DFT results

In experiments on Pb0.8Sn0.2Te (alloy, Fm-3m), the band gap is 0.21 eV (300 K, p-type, electrolyte contact, near-surface region, capacitance-voltage extrapolation). At the r2SCAN level, SnPb4Te5 (space group R-3m, no. 166) shows a calculated bandgap of 0.9 eV.

According to r2SCAN+SOC, rock salt HfC(001) (space group Fm-3m, no. 225) (film thickness 9.3 Å) has a calculated bandgap of 0.0 eV.

At the PBE+D3(BJ) level, a sheet of MgCdCl2Br2 (space group Cm) (3 layers) shows a calculated bandgap of 3.4 eV.

At the HSE06@PBE level, Al3P2As (space group Imm2, no. 44) shows a calculated bandgap of 2.2 eV.

Experimentally, Mg0.5Zn0.5O (alloy) has a band gap of 4.5 eV (film). At the PBE0@PBE level, the (100) surface of MgZnO2 (space group Pmn21) (5.0 Å film) shows a calculated bandgap of 4.7 eV.

According to optB88-vdW, SnBiSbTe4 (space group R3m) has a calculated bandgap of 0.3 eV.

As measured, bulk Ga (Cmce) has a band gap of 0 eV (a metal, no gap). According to rSCAN, α-Ga(001) (film thickness 6.7 Å) has a calculated bandgap of 0.0 eV.

According to HSE06, the (11-20) surface of TiSi3C4 (space group P3m1) (7.8 Å film) has a calculated bandgap of 1.5 eV.

Experimentally, bulk CdCsBr3 (P63/mmc) has an optical gap of 4.1 eV (experimental value quoted from earlier work). According to revTPSS, CdCsBr3(10-10) (space group P63/mmc, no. 194) (film thickness 13.2 Å) has a calculated bandgap of 3.4 eV.

According to HSE06@PBE, GaAlPAs (space group Cm, no. 8) has a calculated bandgap of 2.0 eV.

As measured, bulk MgSiN2 (wurtzite-type superstructure, orthorhombic, Pna21) has a band gap of 5.6 eV (powder, X-ray absorption and emission spectroscopy). According to HSE06@PBE, chalcopyrite MgSiN2(110) (film thickness 6.5 Å) has a calculated bandgap of 3.6 eV.

Experiment gives bulk MnNi (L1_0, P4/mmm) a band gap of 0 eV (a metal, no gap). According to revPBE, B2 MnNi(110) (space group Pm-3m, no. 221) (film thickness 10.1 Å) has a calculated bandgap of 0.0 eV.